DFT results

- Zn2Li5 (R-3m), same cell size and shape as Li5Sn2: PW91 density of states within about 0.2 eV of the Fermi energy 0.473 states/eV per atom
- tetragonal PbTiO3 (P4mm), at 20 GPa: PBEsol cell length a 3.806 Å, theoretical density 9.092 g/cm³, mean distance to the closest neighbouring atom 2.023 Å, minimum first-shell distance around Pb 2.610 Å, maximum first-shell Pb–neighbour separation r_max 2.692 Å, volume change -12.05 % [expt.: PbTiO3 (macedonite, tetragonal perovskite, P4mm) at ambient pressure: density 7.82 g/cm³; PbTiO3 (tetragonal perovskite, P4mm) at ambient pressure: a = 3.902, c = 4.143 Å]
- TlCl (Fm-3m), on the lattice of CsCl: PBE elastic constant C11 2.09 GPa, elastic constant C12 3.95 GPa, elastic constant C44 5.62 GPa
- Zn5Ca (P6/mmm): PET-OMAD-S (machine-learned potential) elastic constant C44 45.14 GPa, Hill-averaged Poisson ratio 0.259, polycrystalline longitudinal sound velocity 4.510 km/s, shear sound speed (polycrystalline) 2.571 km/s, Θ_D (elastic) 332.9 K
- α-Ta2C (P-3m1): r2SCAN density of states within about 0.2 eV of the Fermi energy 0.220 states/eV per atom, average electron speed at the Fermi level 5.002 10⁵ m/s, ħω_p (directional average) 3.809 eV, Drude ħω_p (ab-plane component) 3.665 eV, unscreened plasma frequency along c 4.082 eV, (ρλ)_avg over directions 22.43 10⁻¹⁶ Ω m²
- Mo2NbTi (P2/m): r2SCAN lowest zone-center optical phonon frequency (negative if imaginary) 164.9 cm-1
- aluminum arsenide, +1.5% isotropic strain within the (110) plane: GW (G0W0@LDA) calculated bandgap energy 1.76 eV [expt.: unstrained AlAs (cubic, F-43m): band gap 2.16 eV (indirect)]
- K4HBr3 (Pm-3m): PBE (remark: doubtful: the cell and its end members may not have kept one structure) mixing energy relative to KBr and KH in the Fm-3m structure 39.34 meV per atom
- beta-brass (ZnCu), +2% isotropic strain within the (111) plane: r2SCAN calculated bandgap energy 0.00 eV [expt.: unstrained ZnCu (Pm-3m): band gap 0 eV (metallic, no gap)]
- rock-salt LaS (Fm-3m): MACE-MPA-0 (machine-learned potential) G_VRH 39.33 GPa, Hill-averaged Young's modulus 101.6 GPa, elastic constant C11 187.7 GPa, elastic constant C12 28.07 GPa, elastic constant C44 23.44 GPa, Hill-averaged Poisson ratio 0.292
- gold monoiodide (F-43m): PBEsol compression modulus 47 GPa [expt.: AuI (P42/ncm): bulk modulus 18.1 GPa (295 K, synchrotron powder XRD in a diamond-anvil cell to 3.3 GPa)]
- hexagonal lithium phosphide, -1% isotropic strain within the (11-20) plane: r2SCAN conduction-band effective mass 0.31 m_0
- A-lanthana, +0.5% [11-20] uniaxial strain: PET-MAD-S 1.6 (machine-learned potential) κ_l,avg (300 K) 3.012 W m⁻¹ K⁻¹, basal-plane (⊥ c) lattice thermal conductivity at T = 300 K 3.215 W m⁻¹ K⁻¹, c-axis lattice thermal conductivity at 300 K 2.607 W m⁻¹ K⁻¹, κ_l,avg (300 K, no isotope scattering) 3.013 W m⁻¹ K⁻¹
- CaSSe4 (Cmcm): PBEsol (remark: without LO-TO splitting) highest Γ-point phonon frequency 369 cm-1
- galena (lead(II) sulfide) (Fm-3m), starting from the Pmmn structure: PET-OMat-S (machine-learned potential) mean atomic volume 27.0 Å³ per atom [expt.: volume 26.15 Å³/atom (diffraction)]
- antiperovskite AlLa3N, same cell size and shape as La3InN: MACE-MPA-0 (machine-learned potential) G_VRH 32.33 GPa, Hill-averaged Young's modulus 81.27 GPa, elastic constant C11 99.13 GPa, elastic constant C12 34.00 GPa, elastic constant C44 32.18 GPa, Hill-averaged Poisson ratio 0.257
- In2Sr (P63/mmc): PBEsol (remark: doubtful) bulk resistivity at room temperature 33.6 uOhm cm
- W2TaCu (P4mm): PBEsol mean atomic volume 15.1 Å³ per atom
- Ti2HfC3 (I4/mmm): PBEsol ρ_0λ along c 31.30 10⁻¹⁶ Ω m², Hill-averaged Poisson ratio 0.207, polycrystalline longitudinal sound velocity 7.926 km/s, shear sound speed (polycrystalline) 4.819 km/s, Θ_D (elastic) 718.2 K
- lanthanum oxychloride (P4/nmm), pressure: 1.5 GPa: PBEsol+D3 (remark: doubtful) hole conductivity effective mass (directional harmonic mean) 1.440 m_0
- Al5WNbTi (P4/mmm): PBEsol (remark: without LO-TO splitting) highest Γ-point phonon frequency 340 cm-1
- 1T-lithium titanium disulfide (P-3m1), +1.6% (11-20) biaxial strain, out-of-plane dimension fixed: PBEsol EPC constant λ 0.752, conduction-electron mean free path at 300 K 1.770 nm
- zinc-blende ZnSe (F-43m), +0.8% biaxial strain in the (001) plane: PBE calculated bandgap energy 1.08 eV [expt.: unstrained ZnSe (F-43m): band gap 2.67 eV (300 K, direct)]
- zinc-blende CdSe (F-43m): RPBE calculated bandgap energy 0.57 eV [expt.: band gap 1.7 eV (zincblende, 300 K)]
- zinc-blende BP (F-43m), +3% biaxial strain in the (001) plane, other dimensions held: PBE0 calculated bandgap energy 2.37 eV [expt.: unstrained BP (adamantine, F-43m): band gap 2.0 eV (300 K)]
- SnNa (P4/mmm): r2SCAN mean atomic volume 25.4 Å³ per atom [expt.: SnNa (I41/acd): volume 29.85 Å³/atom (295 K, diffraction)]
- antifluorite sodium selenide: PBEsol κ_l,avg (300 K) 4.209 W m⁻¹ K⁻¹, κ_l,avg (300 K, no isotope scattering) 4.254 W m⁻¹ K⁻¹
- cubic boron arsenide (F-43m): PBE (remark: without LO-TO splitting) highest Γ-point phonon frequency 679 cm-1 [expt.: highest zone-centre phonon 698 cm⁻¹ (zinc blende, single crystal, 294 K, Raman spectroscopy)]
- ordered Sr0.5Ca0.5Mg2Sb2 (C2/m): PBEsol (remark: doubtful) conduction-band effective mass 0.29 m_0
- δ′-niobium mononitride, pressure: 4 GPa: PBEsol ρλ perpendicular to the c-axis 23.85 10⁻¹⁶ Ω m², ρ_0λ along c 15.93 10⁻¹⁶ Ω m²
- Hf2CN (P-6m2): r2SCAN ΔE_f -1.38 eV atom⁻¹
- NaTl-type ZnLi: LDA mean atomic volume 13.2 Å³ per atom [expt.: volume 15.14 Å³/atom (diffraction)]